Computed values

* nickel zirconium telluride (Ni$_{2}$ZrTe$_{3}$) (P2$_{1}$/m, No. 11): r2SCAN+rVV10 bulk modulus B$_{0}$ 33 GPa
* lutetium tungsten oxide (LuWO$_{4}$) (Cmmm, No. 65): r2SCAN+U modulus of rigidity (G) 92 GPa, modulus of elasticity in tension 241 GPa
* LiSbO3 (R-3), (0001) surface: r2SCAN γ$_{surf}$ 0.22 J/m^2
* MgCdBr4 (I-4): a hybrid's calculation of manganese's light (HSE06 ΔSCF on r2SCAN+U's structure, scaled to measurement) photon energy of Mn(II) emission 2.189 eV
* potassium thallium zirconium sulfide (KTlZrS$_{3}$) (P2$_{1}$/m, No. 11): r2SCAN+rVV10 net magnetic moment μ 0.00 μB per atom
* La3BiS6 (R-3): HSE06 calculated minimum direct energy gap 3.21 eV, calculated E$_{g}$ (with SOC) 2.33 eV
* IrP$_{2}$ (iridium diphosphide) (P2$_{1}$/c, No. 14): r2SCAN+rVV10 calculated band gap 0.77 eV [experimental value: optical gap 1.1 eV (arsenopyrite, single crystal, 295 K, contains 0.24 wt% Sn and 0.006 wt% Cu, optical absorption)]
* zirconium nitride (Zr$_{5}$N$_{2}$) (C2/c, No. 15), interstitial Co atom (Co$_\text{i}$): r2SCAN binding energy for single-Co insertion -0.92 eV, partial atomic volume of a single added Co atom 11.1 Å^3, ΔM$_{tot}$ of the cell on adding one Co atom 0.00 Bohr magnetons
* A15 Nb$_{3}$Os (Pm$\bar{3}$n, No. 223), (111) facet: r2SCAN electron work function 3.72 eV
* yttrium magnesium germanide (Y$_{2}$MgGe$_{2}$) (P4/mbm, No. 127): PBEsol ΔE$_{f}$ -0.86 eV atom⁻¹
* Ti$_{9}$C$_{4}$O$_{2}$ (P$\bar{3}$c1, No. 165): r2SCAN (remark: the magnetic order is undecided) net magnetic moment μ 0.05 μB per atom
* Cd$_{5}$Te$_{4}$S (R3m, No. 160): r2SCAN calculated density 5.54 g/cm^3, energy relative to competing phases 32 meV atom⁻¹, cohesive energy per atom 2.32 eV atom⁻¹
* bismuth indium molybdenum selenide (Bi$_{11}$In$_{20}$MoSe$_{48}$) (P1, No. 1): HSE06 calculated band gap 1.78 eV
* samarium gold oxide (Sm$_{3}$AuO$_{6}$) (P$\bar{1}$, No. 2): r2SCAN modulus of rigidity (G) 60 GPa, modulus of elasticity in tension 157 GPa
* Hg$_{2}$Sn$_{2}$SbP$_{3}$ (C2, No. 5): r2SCAN+rVV10 modulus of rigidity (G) 27 GPa, modulus of elasticity in tension 71 GPa
* zirconium hydride (Zr$_{36}$H) (P3m1, No. 156), spin polarisation off: r2SCAN ΔE$_{f}$ 0.00 eV atom⁻¹
* normal spinel ZFO, (100) facet: r2SCAN (remark: may be polar) γ$_{surf}$ 1.19 J/m^2
* Ca23NiHf4O32 (Cmmm): r2SCAN (remark: the magnetic order is undecided) net magnetic moment μ 0.03 μB per atom
* B-type gadolinium disilicate: r2SCAN calculated density 5.91 g/cm^3, energy relative to competing phases -24 meV atom⁻¹, cohesive energy per atom 6.83 eV atom⁻¹ [experimental value: density 5820 kg/m³, or 5.82 g/cm³ (293 K)]
* yttrium indium sulfide (YIn$_{3}$S$_{6}$) (P2$_{1}$/m, No. 11): r2SCAN+rVV10 bulk modulus B$_{0}$ 76 GPa
* intermetallic PrPdSn (P$\bar{6}$2m, No. 189), (11$\bar{2}$1) facet: RPBE RPBE adsorption energy of CH$_{3}$ 0.66 eV
* Ba$_{4}$Pd$_{4}$Si$_{4}$H (R3, No. 146), spin polarisation off: r2SCAN cell volume per atom 23.4 A^3/atom
* Mg$_{2}$Al$_{2}$Se$_{4}$S (P3m1, No. 156): r2SCAN+rVV10 ΔE$_{f}$ -1.26 eV atom⁻¹
* Cu8Ga7RhO16 (P1): r2SCAN calculated density 5.97 g/cm^3, energy relative to competing phases 203 meV atom⁻¹, cohesive energy per atom 4.40 eV atom⁻¹
* scandium nickel germanide (Sc$_{2}$Ni$_{3}$Ge$_{4}$) (Cmce, No. 64): r2SCAN cell volume per atom 14.7 A^3/atom
* CuZn15Hf16O48 (P1): r2SCAN bulk modulus B$_{0}$ 192 GPa
* AcAl3 (P63/mmc), (10-10) surface: r2SCAN E$_{ad}$ of F using r²SCAN -2.617 eV
* barium lanthanum gallium oxide (BaLaGa$_{3}$O$_{7}$) (Cmm2, No. 35): r2SCAN cell volume per atom 15.1 A^3/atom
* strontium bismuth oxide (Sr$_{4}$Bi$_{2}$O) (I4mm, No. 107), (110) facet: r2SCAN+rVV10 (remark: a learned potential puts a cut that couldn't be used 0.15 J/m² lower) ionisation potential from a semi-local functional 2.50 eV, electron affinity (semilocal DFT) 1.26 eV
* lutetium titanium oxide (LuTi$_{15}$O$_{32}$) (P$\bar{4}$m2, No. 115): r2SCANh calculated density 4.20 g/cm^3, energy relative to competing phases 54 meV atom⁻¹
* Hf$_{2}$GeP (P6$_{3}$/mmc, No. 194), (20$\bar{2}$1) facet: r2SCAN γ$_{surf}$ 1.53 J/m^2
* Pb$_{7}$Ti$_{8}$SiO$_{32}$ (Fmm2, No. 42): HSE06 calculated E$_{g}$ (with SOC) 2.70 eV, calculated density 7.07 g/cm^3, energy relative to competing phases 123 meV atom⁻¹